Simulation summary

At the r2SCAN level, NaNCO (R3m, No. 160) ((11-20) plane strained biaxially by +1%) shows a volume per atom of 13.9 Å³ per atom. When unstrained NaNCO (R3m) is measured, the volume is 13.93 Å³/atom (diffraction).

At the PBE level, Ga2AlNAs2 (I-4m2, No. 119) ((001) plane strained biaxially by +2%) shows a volume per atom of 19.6 Å³ per atom.

At the PBEsol level, D022 TlPd3 shows a volume per atom of 16.1 Å³ per atom. Experiment gives it a volume of 16.11 Å³/atom (diffraction).

At the PBEsol level, InGa3P4 (P-4m2, No. 115) shows a volume per atom of 21.3 Å³ per atom.